{"compound": "orthorhombic TaMo2N3 (tantalum molybdenum nitride)", "space_group": "Pmm2", "method": "PBE", "electronic DOS in a window of about ±0.4 eV centered on the Fermi energy [states/eV per atom]": 0.443, "VRH shear modulus G [GPa]": 174.0, "polycrystalline Young's modulus (Hill) [GPa]": 445.3, "Poisson's ratio (Hill)": 0.280}
{"compound": "orthorhombic TaVN2 (tantalum vanadium nitride)", "space_group": "Imm2", "system": "(100) face, 8.6 Å film", "method": "PBEsol", "work function [eV]": 3.99}
{"compound": "tetragonal Sr-122", "space_group": "I4/mmm", "measured": "volume 19.04 Å³/atom (diffraction)", "method": "PBE", "remark": "doubtful", "V/N [Å³/atom]": 18.4}
{"compound": "InGaPSb", "space_group": "Cm", "method": "HSE03", "remark": "doubtful: the step to a band edge, which was taken from another method's bands, may not hold here", "computed band gap E_g [eV]": 0.00}
{"compound": "(111) L12 scandium trialuminide surface", "space_group": "Pm-3m", "system": "9.4 Å film", "method": "PET-OMat-S (machine-learned potential)", "γ_surf [J m⁻²]": 1.13}
{"compound": "B20 PtAl", "space_group": "P213", "system": "(001) surface, 4.9 Å film", "method": "LDA", "remark": "doubtful: it includes the strain energy of another functional's geometry", "γ_surf [J m⁻²]": 1.73}
{"compound": "(11-20) hexagonal Hf-Al compound HfAl surface", "space_group": "P-6m2", "system": "7.7 Å film", "method": "PBEsol", "work function [eV]": 3.24}
{"compound": "TiVMnCo", "space_group": "P4mm", "system": "(110) surface, 8.2 Å film", "method": "PBEsol", "⟨d_NN⟩ [Å]": 2.373, "slab thickness between the outermost nuclei [Å]": 6.409, "shortest interatomic contact [Å]": 2.252}
{"compound": "hexagonal tungsten dioxide", "space_group": "P63/mmc", "system": "nanosheet, 1 layer", "method": "PBE0@PBE", "computed direct gap E_g,dir [eV]": 3.314}
{"compound": "trigonal NbWSe2Te2", "space_group": "P3m1", "system": "neutral vacant Se site (next to 3 Nb), 24-atom cell", "method": "rev-vdW-DF2", "average nearest-neighbor outward relaxation at the defect site [Å]": 0.229, "max. displacement of host atoms [Å]": 0.357}
{"compound": "tetragonal Nb4N3", "measured": "a = 4.382, c = 8.632 Å (tetragonal ordered); NbN0.75 (alloy, γ, I4/mmm): density 8.32 g/cm³ (pycnometric)", "method": "PBEsol", "cell parameter a [Å]": 4.359, "unit cell dimension c [Å]": 8.582, "density [g/cm³]": 8.425, "⟨d_NN⟩ [Å]": 2.155, "shortest interatomic contact [Å]": 2.145}
{"compound": "Ga2Al2P3Cl3", "system": "(100) slab, about 10 Å thick (on the ordered crystal's own axes), with N for the outermost P", "method": "LDA", "VBM depth below vacuum [eV]": 6.64}
{"compound": "Ga5SbP6", "space_group": "P1", "method": "GFN1-xTB (tight binding)", "V/N [Å³/atom]": 22.6}
{"compound": "Ge7Si3", "space_group": "Imm2", "system": "neutral Si vacancy (next to 2 Ge and 2 Si), 30-atom cell, Si-rich", "method": "PBE", "remark": "doubtful: it includes the strain energy of another functional's geometry", "formation enthalpy [eV]": 2.31}
{"compound": "beta-zirconium nitride chloride", "system": "nanosheet, 3 layers", "method": "PBE+D3(BJ)", "VBM depth below vacuum [eV]": 6.55}
{"compound": "Ti2AlN MAX phase", "method": "PBEsol", "electronic DOS in a window of about ±0.4 eV centered on the Fermi energy [states/eV per atom]": 0.444}
{"compound": "TiTaNbAl9", "space_group": "Cm", "method": "PBE", "electronic DOS in a window of about ±0.4 eV centered on the Fermi energy [states/eV per atom]": 0.263}
{"compound": "(110) tetragonal NbNO surface", "space_group": "I41md", "system": "5.6 Å film", "method": "PBEsol", "EA [eV]": 4.53}
{"compound": "trigonal SnGe2Se2Te", "space_group": "P3m1", "method": "PBE", "enthalpy of formation [eV per atom]": -0.24}
{"compound": "SrMgCuSb2", "space_group": "P3m1", "method": "PET-OMAD-S (machine-learned potential)", "VRH shear modulus G [GPa]": 13.85, "polycrystalline Young's modulus (Hill) [GPa]": 37.72, "elastic stiffness constant C11 [GPa]": 63.59, "elastic stiffness constant C12 [GPa]": 40.42, "elastic stiffness constant C13 [GPa]": 32.98, "elastic stiffness constant C33 [GPa]": 67.92}
{"compound": "Co2NiSi6", "space_group": "P-3m1", "system": "Sb substituting for Si (next to 1 Co and 3 Ni), 1 in 24", "method": "r2SCAN", "electronic DOS in a window of about ±0.4 eV centered on the Fermi energy [states/eV per atom]": 0.200}
{"compound": "MgCN2", "space_group": "C2/m", "method": "LDA", "hole eff. mass (directional harmonic avg.) [m₀]": 1.171}
{"compound": "orthorhombic Zr3TiSe8 (zirconium titanium selenide)", "space_group": "Pmm2", "system": "nanosheet, 2 layers", "method": "LDA", "remark": "doubtful", "VBM depth below vacuum [eV]": 5.90}
{"compound": "(110) tetragonal Ti-Ni-Cu compound TiNiCu surface", "space_group": "I4mm", "system": "4.3 Å film", "method": "LDA", "electronic DOS in a window of about ±0.2 eV centered on the Fermi energy [states/eV per atom]": 0.881}
{"compound": "wurtzite aluminum nitride", "system": "C atom occupying a N lattice site, 6.25% C", "method": "LDA", "net magnetic moment of the simulation cell (spin only) [μB]": 1, "largest single-site spin moment (m_max) [μB]": 0.329}
{"compound": "MoFeAl", "space_group": "I4mm", "system": "(100) surface, 4.2 Å film", "method": "PBEsol", "remark": "doubtful", "work function [eV]": 4.12}
{"compound": "orthorhombic WSSe", "space_group": "Imm2", "system": "nanosheet, 1 layer", "method": "PBE+D3(BJ)", "EA [eV]": 3.62}
{"compound": "trigonal CsRbSnF6 (cesium rubidium tin fluoride)", "space_group": "P3m1", "system": "(11-20) face, 12.4 Å film", "method": "HSE06", "computed band gap E_g [eV]": 7.35}
{"compound": "orthorhombic CuZnS2 (copper zinc sulfide)", "space_group": "Pmc21", "method": "PW91", "electronic DOS in a window of about ±0.2 eV centered on the Fermi energy [states/eV per atom]": 0.668}
{"compound": "Fe5Ni", "space_group": "R-3m", "system": "(11-20) surface, 3.9 Å film", "method": "MACE-MPA-0 (machine-learned potential)", "γ_surf [J m⁻²]": 1.21}
{"compound": "monoclinic Sn2Ge2SSe3", "space_group": "Pm", "system": "nanosheet, 1 layer", "method": "rev-vdW-DF2", "remark": "doubtful", "VBM depth below vacuum [eV]": 4.93}
{"compound": "(110) rutile germanium oxide surface", "system": "6.3 Å film", "method": "r²SCAN+D3(BJ)-ATM", "VBM depth below vacuum [eV]": 8.46}